| compound | space group | system | theory | result | lab value |
|---|---|---|---|---|---|
| LiC₂HO₂ | No. 2 | - | DFT (r2SCAN) | a 3.328 Å; b 4.930 Å; unit-cell edge length c 7.446 Å; density ρ 1.819 g/cm^3; mean nearest-neighbour distance 1.315 Å; min. Li–1NN distance 1.933 Å | a = 3.339, b = 4.93, c = 7.474 Å (120 K, X-ray diffraction, on the paper's own axes) |
| Hf₂SnSb₃ | No. 115 | - | DFT (r2SCAN) | a 4.060 Å; unit-cell edge length c 8.666 Å; density ρ 9.776 g/cm^3; mean nearest-neighbour distance 2.967 Å | - |
| NiAgIn4 | P4/mmm | - | DFT (r2SCAN) | a 4.419 Å; unit-cell edge length c 6.643 Å; density ρ 8.012 g/cm^3; mean nearest-neighbour distance 2.706 Å | - |
| ordered CuScS₀.₅Te₁.₅ | No. 5 | (100)-plane biaxial strain: +1% | DFT (r2SCAN) | a 13.68 Å; b 4.471 Å; unit-cell edge length c 6.499 Å; density ρ 5.541 g/cm^3; mean nearest-neighbour distance 2.463 Å; min. S–1NN distance 2.262 Å | - |
| Fe₂P₂O₇ | No. 12 | - | DFT (PBEsol) | a 6.497 Å; b 7.957 Å; unit-cell edge length c 4.718 Å; density ρ 3.959 g/cm^3; mean nearest-neighbour distance 1.625 Å; β angle of the conventional unit cell 100.8 degrees | - |
| CrAu₈ | No. 139 | - | DFT (r2SCAN) | a 8.709 Å; unit-cell edge length c 4.115 Å; density ρ 17.32 g/cm^3; mean nearest-neighbour distance 2.865 Å | - |
| skutterudite IrSb₃ | - | (111)-plane biaxial strain: -2.4% | DFT (r2SCAN) | a 9.235 Å; density ρ 9.415 g/cm^3; mean nearest-neighbour distance 2.602 Å; min. Ir–1NN distance 2.600 Å; largest Ir–ligand distance in the first coordination shell 2.632 Å; (111) out-of-plane strain 1.777 % | unstrained IrSb3 (skutterudite, Im-3): a = 9.253 Å (298 K), density = 9.35 g/cm³ |
| Ta₂O₅ | No. 65 | (100)-plane biaxial strain: +2.4% | hybrid DFT (HSE06) | a 3.773 Å; b 13.33 Å; unit-cell edge length c 3.942 Å; density ρ 7.401 g/cm^3; mean nearest-neighbour distance 1.946 Å; min. O–1NN distance 1.911 Å | unstrained Ta2O5 (phase not stated): density = 8.2 g/cm³ (printed as specific gravity) |